Calculations on IrCuAl in Fmmm with LDA (remark: doubtful: it includes the strain energy of another functional's geometry) yield an E_f of -0.04 eV/atom.
With PBEsol, we obtain for a freestanding sheet of thallium gallium disulfide (-1% biaxial strain in its plane) (remark: without LO-TO splitting) a highest Γ-point phonon frequency of 319 1/cm.
Calculations on SnSi11 in P3m1 with SCAN (remark: doubtful: it includes the strain energy of another functional's geometry) yield an E_f of 0.09 eV/atom.
Calculations on K2CdZnSb2 in P-6m2 with PBEsol yield an E_f of -0.34 eV/atom.
Calculations on a freestanding sheet of LuNbS6 (+3% uniaxial strain in its plane, at right angles to a shortest lattice vector, other dimensions held) with PBE yield a vacuum work function of 5.76 eV.
With PBE+D3(BJ), we obtain for palladium disulfide in P63/mmc a ΔE relative to Pbca of 382.6 meV/atom.
With PBEsol, we obtain for InGa2Al2Sb5 in R3m (+3.6% shear strain between [11-20] and [1-100]) a mean nearest-neighbour (NN) spacing of 2.667 Å, a distance from indium to the closest atom in its first coordination shell of 2.749 Å and a largest In–ligand distance in the first coordination shell of 2.814 Å.
Experimentally, SiO2 (P42/mnm) has a volume of 7.76 Å³/atom (diffraction). With PBE+D3(BJ), we obtain for stishovite (silica) an average volume per atom of 7.9 A^3/atom.
Calculations on In4Al4N5P3 in Pm (on the lattice of Ga4Al4N5P3) with PBE yield a mean nearest-neighbour (NN) spacing of 1.991 Å and an average distance from the In site to its first coordination shell of 2.129 Å.
Calculations on Hf2ZrNbO8 in Pmm2 (+1.2% biaxial strain in the (010) plane) with PBE yield an average volume per atom of 11.3 A^3/atom.
Calculations on TiNbCN in Cm (+0.75% biaxial strain in the (001) plane) with r²SCAN yield an a of 13.60 Å, a lattice constant b of 3.106 Å, a lattice constant c of 6.167 Å, a density of 6.565 g/cm3, a mean nearest-neighbour (NN) spacing of 2.160 Å and a distance from titanium to the closest atom in its first coordination shell of 2.118 Å.
As measured, Ti (P63/mmc) has a shear modulus of 44.8 GPa (polycrystal, annealed). As measured, Ti (hcp, P63/mmc) has a Poisson's ratio of 0.34. As measured, Ti (α, hcp, P63/mmc) has a Young's modulus of 116 GPa (annealed). With EAM (force field), we obtain for titanium in Fm-3m a G_VRH of 34.03 GPa, a VRH-averaged elastic modulus E of 91.54 GPa, an elastic tensor component C11 of 119.9 GPa, an elastic tensor component C12 of 87.83 GPa, an elastic tensor component C44 of 55.99 GPa and a Poisson's ratio νH in the Hill approximation of 0.345.
Calculations on CsCl in P63/mmc with PBEsol yield an energy relative to the rock-salt phase of 44.09 meV/atom.
With SevenNet-0 (machine-learned potential), we obtain for CrTiZrN3 in Imm2 a G_VRH of 93.81 GPa, a VRH-averaged elastic modulus E of 251.5 GPa, a Poisson's ratio νH in the Hill approximation of 0.341, a polycrystalline longitudinal elastic wave velocity vl of 7.916 km s⁻¹, a transverse wave speed cT in a polycrystalline solid of 3.892 km s⁻¹ and a Debye characteristic temperature from elastic data of 595.8 K.
With SevenNet-0 (machine-learned potential), we obtain for Zr3Tl in Pm-3n a polycrystalline longitudinal elastic wave velocity vl of 3.584 km s⁻¹, a transverse wave speed cT in a polycrystalline solid of 1.278 km s⁻¹ and a Debye characteristic temperature from elastic data of 152.0 K.
Calculations on β1-trinickel silicide with SevenNet-0 (machine-learned potential) (remark: without LO-TO splitting) yield a highest Γ-point phonon frequency of 280 1/cm.
With LDA, we obtain for RhPt2Pd2Au3 in P2/m (-2% biaxial strain in the (001) plane) (remark: doubtful) a net magnetic moment μ of 0.00 μ_B/atom.
Calculations on TaNbO5 in I4mm (at 8 GPa) with GLLB-SC (remark: doubtful) yield a hole effective mass (harmonic mean over directions) of 1.482 mₑ.
With r2SCAN+D3(BJ), we obtain for In2TeSe in Cm (+2.25% shear strain between [001] and [010]) an E_strain of 1.118 meV/atom and a τ of 0.483 GPa.
Calculations on KLaHf2O6 in I-42m with PBE yield an average volume per atom of 13.8 A^3/atom.
With MACE-MPA-0 (machine-learned potential), we obtain for SrCaZrTiO6 in P-421m an average volume per atom of 12.9 A^3/atom.
Calculations on CuPt-ordered Ga0.5Al0.5As in R3m (+1.5% uniaxial strain along [0001]) with PET-OMat-S+D3(BJ) (machine-learned potential) yield an average volume per atom of 23.1 A^3/atom.
With GLLB-SC, we obtain for GeSi4C5 in Cm (on the lattice of SnSi4C5) a theoretical band gap of 2.57 eV.
Experiment gives Si3N4 (P63/m) a volume of 10.39 Å³/atom (200 K, diffraction). With SCAN, we obtain for willemite-II silicon nitride in I-43d an average volume per atom of 9.5 A^3/atom.